{"compound": "Na1 Sc1 Te3 Zn1", "space_group": "Cmcm", "method": "r2SCAN+rVV10", "volume [Å^3/atom]": 28}
{"compound": "Ac1 S1 Sb1 Te3", "space_group": "P4/nmm", "method": "r2SCAN+rVV10", "α_sol (flat surface) [%]": 30, "plasmonic FOM (−Re ε/Im ε) at 633 nm": 1.76, "optical reflectivity at a wavelength of 633 nm [%]": 72}
{"compound": "Nb3 Pt1", "space_group": "Cm", "lab value": "Nb3 Pt1 (Pm-3n): volume 17.13 Å³/atom (diffraction)", "method": "r²SCAN", "volume [Å^3/atom]": 17}
{"compound": "Li2Ti3Ag4Cd", "space_group": "P4/mmm", "method": "r²SCAN", "net spin moment [μB/atom]": 0.0}
{"compound": "Cu2 S2 Tl1", "space_group": "I4/mmm", "method": "r²SCAN", "smallest principal value of ħω_p [eV]": 1.83, "α_sol (flat surface) [%]": 65, "light transmittance τv of a layer of thickness 200 nm under daylight illumination [%]": 3}
{"compound": "ThTaN3", "space_group": "R-3c", "method": "r²SCAN", "net spin moment [μB/atom]": 0.0}
{"compound": "F2 Nb2 O6 Zr1", "space_group": "Cm", "method": "HSE06", "theoretical smallest direct gap [eV]": 3.33}
{"compound": "Bi2HgS4", "space_group": "Fd-3m", "method": "r2SCAN+D4", "net spin moment [μB/atom]": 0.0}
{"compound": "AgI-IV", "method": "r2SCAN+D4", "net spin moment [μB/atom]": 0.0}
{"compound": "Cd2SeCl2", "space_group": "P-3m1", "method": "r2SCAN+rVV10", "m*_DOS,e [m₀]": 0.85, "minimum directional electron effective mass [m₀]": 0.27, "effective electron mass mn* in the direction of largest mass [m₀]": 0.93, "vertical energy gap from the conduction band edge to the next band up [eV]": 3.22, "DOS effective mass md* for holes [m₀]": 4.04, "lowest hole effective mass in any crystal direction [m₀]": 0.86}
{"compound": "Na1 S4 Y1", "space_group": "P4/nbm", "method": "r²SCAN", "mass density [g/cc]": 3.20, "cohesive energy [eV/atom]": 4.21}
{"compound": "Al1 C2 W1", "space_group": "P-6m2", "method": "r²SCAN", "volume [Å^3/atom]": 10}
{"compound": "Bi1 Na1 S2", "space_group": "R-3m", "method": "r²SCAN", "ΔEf [eV/atom]": -0.9}
{"compound": "Cu4 K1 S3", "space_group": "Cmcm", "method": "GGA-PBE", "current spin polarization (I_maj − I_min)/(I_maj + I_min) [%]": 0.0, "maximum-to-median ratio of the three principal plasma frequencies": 3.7}
{"compound": "Cs1 Cu1 Mo1 Se4", "space_group": "I-4", "method": "r²SCAN", "optical dielectric constant calculated with r2SCAN": 6.49}
{"compound": "CaCu5-type YCu5", "method": "r²SCAN", "ΔEf [eV/atom]": -0.2}